Calculated properties

Within PBEsol, the Va_O^{0} defect (next to 6 Zn) in ordered Mg0.25Zn0.75O (space group P21/m) (pure-element reservoirs, 32-atom supercell) is found to have a ΔEf of 4.19 eV.
A neutral Si-on-Pd antisite in ZrPdSi (space group Pnma) (24-atom cell, from the pure elements) was studied in HSE06 (remark: doubtful: it includes the strain energy of another functional's geometry), where its ΔEf equals 2.00 eV.
When Zr2Co (I4/mcm) is measured, the formation enthalpy is -79.3 kJ/mol (by direct synthesis calorimetry). Within r2SCAN, Zr2Co (space group I4/mcm) is found to have an enthalpy of formation of -0.19 eV/atom.
Within HSE06, the (11-20) surface of rhombohedral BaBiO3 (space group R-3) (9.3 Å film) is found to have a calculated minimum direct energy gap of 2.132 eV.
Within PBEsol, the Va_Ag^{0} defect (site 4 of 4) in Ag4Al3 (space group R3m) (28-site supercell) is found to have a density of states within about 0.4 eV of the Fermi energy of 0.293 states/eV per atom.
Measurements on bulk TiSi (Pnma) find a band gap of 0 eV (metallic, no gap). Within v2-sregTM, the (100) surface of TiSi (space group Cmmm) (9.0 Å film) is found to have a calculated electronic band gap of 0.00 eV.
Ir substituting for Co (site 1 of 2) in Ca3Co2O6 (space group R-3c) (1 in 8) was studied in HSE06, where its length of lattice vector a equals 9.037 Å, its unit cell dimension c equals 10.46 Å, its average nearest-neighbor distance at the 6-coordinate dopant site equals 2.094 Å and its atomic volume change ΔΩ/Ω0 equals 0.820 %.
Within r2SCAN, the W_Mo defect in D019 MoCo3 (space group P63/mmc) (with 25% tungsten) is found to have a density of states within about 0.4 eV of the Fermi energy of 0.684 states/eV per atom, a spin polarization near the Fermi level of 0.73 %, a net spin magnetic moment per cell of 7.528 μ_B and a largest on-site spin moment of 0.833 μ_B.
Within PBEsol, the Ca2ScPd3 (110) surface (space group P4/mmm) (9.5-Å-thick slab) is found to have a calculated electronic band gap of 0.00 eV.
Within r2SCAN, the ScAuAg (110) surface (space group I4mm) (7.4-Å-thick slab) is found to have a density of states within about 0.2 eV of the Fermi energy of 0.695 states/eV per atom.
Within r2SCAN, a (100)-oriented film of TiTaSi (thickness ≈ 11 Å, indices referred to the ordered cell, Zr substituted for the outermost Ti) is found to have a density of states within about 0.2 eV of the Fermi energy of 0.755 states/eV per atom.
Within N12, the Au_Mg defect in MgLaCuZn (space group F-43m) (substitution level 1/8) is found to have a density of states within about 0.4 eV of the Fermi energy of 0.612 states/eV per atom.
Within r2SCAN, YOBr (yttrium oxybromide) (space group P4/nmm) is found to have a median optical transition energy E_med of 8.848 eV.
Within BEEF-vdW, the Mo5Ir4Rh (110) surface (space group P4/mmm) (7.7-Å-thick slab) is found to have a density of states within about 0.2 eV of the Fermi energy of 1.039 states/eV per atom.
The Va_Cu^{0} defect in infinite-layer barium cuprate (pure-element reservoirs, 32-atom supercell) was studied in r2SCAN+D4, where its ΔEf equals 1.38 eV.
The Hg_Zn^{0} defect (site 2 of 3) in Hg3Zn3SeTe5 (space group Pm) (24-site supercell) was studied in PBEsol, where its calculated electronic gap between occupied and empty levels equals 0.000 eV.
Within HSE06, As substituting for Sb in Ca2BiSbO6 (space group R-3) (1 in 4) (remark: doubtful: it includes the strain energy of another functional's geometry) is found to have an energy of substitution of 1.11 eV.
Sn3Se3S (space group P21/m) was studied in rVV10, where its enthalpy of formation equals -0.42 eV/atom.
Pd2Ag7 (space group P-31m) was studied in AM05 (remark: doubtful), where its density of states within about 0.4 eV of the Fermi energy equals 0.362 states/eV per atom.
Within rVV10, a 2D sheet of In6TeS2Se3 (space group Cm) (1 monolayer) is found to have an enthalpy of formation of -0.41 eV/atom.
Within SevenNet-0 (machine-learned potential), the ZrNbGa (100) surface (space group I4/mmm) (5.7-Å-thick slab) is found to have a γ_surf of 1.94 J/m2.
Within r2SCAN, Bi substituting for Si in Ca5AuSi2 (space group Fmmm) (1 in 8) (remark: doubtful: the average over energy may be far from the value at the Fermi level itself, and can even change the other way) is found to have a density of states within about 0.4 eV of the Fermi energy of 0.516 states/eV per atom.
Within r2SCAN+SOC, La2AuGa7 (space group P-4m2) is found to have a density of states within about 0.4 eV of the Fermi energy of 0.268 states/eV per atom.
Ge substituting for Ti in TiCu2Al (space group Fm-3m) (1 in 8) was studied in PBEsol, where its energy of substitution equals 1.46 eV.